Computed values

Sn₂HfF₈ in C2/m, no. 12 ((001) in-plane biaxial strain of +1.5%, no out-of-plane cell relaxation) was studied in evGW0@r2SCAN, where its calculated smallest valence-to-conduction band gap at the same k-point equals 7.002 eV. In experiments on ZrSe2 (P-3m1), the smallest direct gap is 1.61 eV. ZrSe2 in R-3m was studied in HSE06+D3, where its calculated smallest valence-to-conduction band gap at the same k-point equals 1.887 eV, its G_Hill equals 13.49 GPa, its Young's modulus E in the Hill approximation equals 34.45 GPa, its elastic constant C11 equals 111.5 GPa, its elastic constant C12 equals 21.61 GPa and its elastic constant C13 equals 4.89 GPa. Within r2SCAN, Pb₂Sn₂SSe₃ in P4mm, no. 99 is found to have a calculated smallest valence-to-conduction band gap at the same k-point of 0.314 eV. RbK₂Cu₃P₂ in R3̄m, no. 166 (+2.25% axial strain in the [112̄0] direction) was studied in PBE0, where its calculated smallest valence-to-conduction band gap at the same k-point equals 2.820 eV, its E_strain equals 0.966 meV/atom and its axial stress under uniaxial loading (tensile positive) equals 0.554 GPa. Within rev-vdW-DF2, orthorhombic MoF₆ (+1.5% axial strain in the [001] direction) is found to have a calculated smallest valence-to-conduction band gap at the same k-point of 4.009 eV. Sn₃Ge₃Se₂Te₄ in Cm, no. 8 was studied in r2SCAN+rVV10, where its calculated smallest valence-to-conduction band gap at the same k-point equals 0.466 eV. Within evGW@r2SCAN, SnCl₂F in I4/mmm, no. 139 is found to have a calculated smallest valence-to-conduction band gap at the same k-point of 4.986 eV. Cd₄Te₂SSe in Cm, no. 8 was studied in evGW0@r2SCAN, where its calculated smallest valence-to-conduction band gap at the same k-point equals 1.442 eV. monoclinic BaBiO₃ in C2/m, no. 12 was studied in r2SCAN, where its calculated smallest valence-to-conduction band gap at the same k-point equals 1.276 eV. Na₂Rb₂TeSe in Imma, no. 74 was studied in r2SCANh, where its calculated smallest valence-to-conduction band gap at the same k-point equals 3.013 eV. Within HSE06, Sr₂BiNbO₆ in C2/m, no. 12 is found to have a calculated smallest valence-to-conduction band gap at the same k-point of 3.155 eV. TiSn2S4Se2 in C2/m was studied in r2SCAN+rVV10, where its calculated smallest valence-to-conduction band gap at the same k-point equals 0.748 eV. AgNCO in Cmcm, no. 63 was studied in PBEsol+D3, where its calculated smallest valence-to-conduction band gap at the same k-point equals 2.158 eV. Within HSE06, Ag₂CdSnTe₄ in I4̄2m, no. 121 (+1% axial strain in the [001] direction) is found to have a calculated smallest valence-to-conduction band gap at the same k-point of 0.560 eV and a median energy of optical transitions of 3.633 eV. In the lab, unstrained Cu2CdGeSe4 (I-42m) shows a band gap of 1.29 eV (300 K). Within r2SCAN0, stannite Cu₂CdGeSe₄ in I4̄2m, no. 121 (+2.4% axial strain in the [110] direction) is found to have a calculated smallest valence-to-conduction band gap at the same k-point of 1.572 eV. Sr9Te2SeC9 in P-62m was studied in SCAN+rVV10, where its calculated smallest valence-to-conduction band gap at the same k-point equals 1.649 eV. Within HSE06, HfZrMo₄O₁₆ in C2, no. 5 (biaxially strained by +0.5% in the (001) plane) is found to have a calculated smallest valence-to-conduction band gap at the same k-point of 4.415 eV and a median energy of optical transitions of 8.295 eV. As measured, unstrained Li3TaO4 (C2/c) has a smallest direct gap of 4.85 eV (diffuse reflectance). Within DD-RSH-CAM, β-Li3TaO4 in C2/c (+2% uniaxial strain along [001]) is found to have a calculated smallest valence-to-conduction band gap at the same k-point of 7.825 eV. Within LAK, ordered Ga₀.₄Sc₀.₆N in C2/m, no. 12 (biaxially strained by +3% in the (010) plane) is found to have a calculated smallest valence-to-conduction band gap at the same k-point of 2.320 eV. Sr₃AsClBr₂ in P4/mmm, no. 123 was studied in LDA, where its calculated smallest valence-to-conduction band gap at the same k-point equals 1.395 eV. Within LAK, InGa₂BP₄ in R3m, no. 160 is found to have a calculated smallest valence-to-conduction band gap at the same k-point of 0.632 eV. Within LDA, cubic pyrochlore Ca₂Ta₂O₇ is found to have a calculated smallest valence-to-conduction band gap at the same k-point of 2.432 eV. As measured, WO3 (P21/c) has a smallest direct gap of 3.5 eV (direct optical gap, photoelectrochemical). Within HSE06@PBE, WO3 in P4/nmm is found to have a calculated smallest valence-to-conduction band gap at the same k-point of 2.209 eV. Zr2Hf2PtSe10 in P3m1 was studied in PBEsol0, where its calculated smallest valence-to-conduction band gap at the same k-point equals 2.134 eV.